Calculated properties

Ti2W2Cu (Cm) | EAM (force field) (remark: doubtful: it relaxed to a cell whose proportions differ from the given one's by over 8%) | G_VRH 76.35 GPa | aggregate Young's modulus Y (VRH) 200.8 GPa | Hill-averaged Poisson ratio 0.315 | longitudinal acoustic velocity (polycrystalline average) 5.073 km s⁻¹ | S-wave velocity of the polycrystalline material 2.636 km s⁻¹ | Debye temperature ΘD from the average sound velocity 349.1 K
alpha-quartz SiO2 (P3221) | DFT-PBEsol | G_VRH 39.49 GPa | aggregate Young's modulus Y (VRH) 82.03 GPa | elastic constant C11 75.02 GPa | elastic constant C12 2.97 GPa | elastic constant C13 5.82 GPa; vs observed: shear modulus 44.3 GPa (295 K, Voigt-Reuss-Hill average of measured elastic constants), Young's modulus 76 GPa (quartz, single crystal, whisker, tensile along whisker axis), C11 86.74 GPa (alpha quartz, single crystal), C12 7 GPa (quartz, single crystal, 293 K), C13 11.9 GPa (α-quartz, 298 K, constant electric field)
Hf4Pt3NiGe4 (R3m) | MACE-MPA-0 (machine-learned potential) | G_VRH 56.70 GPa | aggregate Young's modulus Y (VRH) 152.5 GPa | elastic constant C11 248.8 GPa | elastic constant C12 127.4 GPa | elastic constant C13 113.5 GPa | elastic constant C33 263.0 GPa
bcc tungsten | PET-OMat-S (machine-learned potential) | G_VRH 142.0 GPa | aggregate Young's modulus Y (VRH) 366.9 GPa | elastic constant C11 491.6 GPa | elastic constant C12 194.5 GPa | elastic constant C44 137.8 GPa | Hill-averaged Poisson ratio 0.292; vs observed: shear modulus 151.4 GPa (single crystal, 298 K, same in all directions), Young's modulus 415 GPa (polycrystal, annealed, 99.5 wt% W), C11 501 GPa (bcc), C12 198 GPa (bcc), C44 152.7 GPa (single crystal, 293 K, ultrasonic), Poisson's ratio 0.28 (bulk)